r²SCAN gives NiZr3S6 (R-3) a formation energy of -1.57 eV/atom.
r²SCAN gives NbSn₂Na₃N₄ (P6₃/mmc) a formation energy of -0.46 eV/atom.
r²SCAN gives AlNbB₄ (P6/mmm) a formation energy of -0.41 eV/atom.
r2SCAN+rVV10 gives GdFe(NH2)6 (P-1) a formation energy of -0.42 eV/atom.
r²SCAN gives Na3Mn2O2S2 (C2) a formation energy of -1.50 eV/atom.
r²SCAN gives ordered Rb₀.₅Li₀.₅FeO₂ (P6̄2c) a formation energy of -1.85 eV/atom.
r²SCAN predicts that AuY₃O₆ (P1̄) (NSP calculation) has a formation energy of -3.00 eV/atom.
r²SCAN predicts that Sc₂YSi₂ (P4₂/mnm) has a formation energy of -0.78 eV/atom.
r²SCAN predicts that D022 Pd₃Nb (I4/mmm) has a formation energy of -0.44 eV/atom.
r²SCAN predicts that CdTlF₃ (P4mm) has a formation energy of -2.25 eV/atom.
PBE gives β-Li₃N (P6₃/mmc) a formation energy of -0.36 eV/atom. Experiment gives Li3N (P6/mmm) a formation enthalpy of -164.6 kJ/mol (298 K).
r2SCAN0 predicts that NaMgF3 (Pm-3m) has a formation energy of -3.54 eV/atom. Experiment gives NaMgF3 (Pnma) a formation enthalpy of -1702 kJ/mol, or -3.527 eV/atom (powder, 298 K, precipitation calorimetry).
PBE gives spinel-type BeP₂N₄ a formation energy of -0.44 eV/atom.
r2SCAN+rVV10 predicts that NaH₂F₃ (P1̄) has a formation energy of -2.15 eV/atom. Experiment gives NaH2F3 (phase not stated) a formation enthalpy of -295.2 kcal/mol, or -2.134 eV/atom (single crystal, 298 K).
r²SCAN gives Sn₃Ni (Cmce) a formation energy of -0.02 eV/atom.
r²SCAN predicts that CuMnGe (Cmcm) has a formation energy of -0.06 eV/atom.
r2SCAN+rVV10 predicts that YSrCsBr₆ (Pc) has a formation energy of -2.18 eV/atom.
PBE0 predicts that SrMgF4 (Cmcm) has a formation energy of -3.85 eV/atom.
r2SCAN+rVV10 predicts that BeTi₂Cs₂As₄ (P4₂/mcm) has a formation energy of -0.73 eV/atom.
r²SCAN predicts that La₅Sb₂As₂Te (P6₃/mmc) (NSP calculation) has a formation energy of -1.72 eV/atom.
r2SCAN+rVV10 gives NaH₂BCO₅ (P2₁) a formation energy of -1.77 eV/atom.
r²SCAN gives AlNiVSc (F4̄3m) a formation energy of -0.40 eV/atom.
PBE predicts that EuPS₃ (P2₁/c) has a formation energy of -1.11 eV/atom.
r²SCAN gives Mo4NiH5 (I4/m) a formation energy of 0.06 eV/atom.
PBE predicts that AuLi (F4̄3m) has a formation energy of -0.08 eV/atom.
r²SCAN gives PtMnCl₆ (Fm3̄m) a formation energy of -0.76 eV/atom.
r2SCAN+rVV10 predicts that Os₂CaAs₂ (I4/mmm) has a formation energy of -0.36 eV/atom.
r2SCAN+rVV10 gives VMnLa₂O₆ (C2/m) a formation energy of -3.19 eV/atom.
PBE predicts that K₂S₃ (Cmc2₁) has a formation energy of -0.81 eV/atom. Experimentally, it has a formation enthalpy of -467.3 kJ/mol (powder, 298.15 K, National Bureau of Standards selected value from evaluated thermochemical measurements).
r²SCAN predicts that LiAu3As2 (Cm) (no spin) has a formation energy of -0.14 eV/atom.
r²SCAN predicts that FeLi₂C (P6/mmm) has a formation energy of 0.27 eV/atom.
r2SCAN+rVV10 predicts that MnKF₄ (P1̄) has a formation energy of -2.98 eV/atom.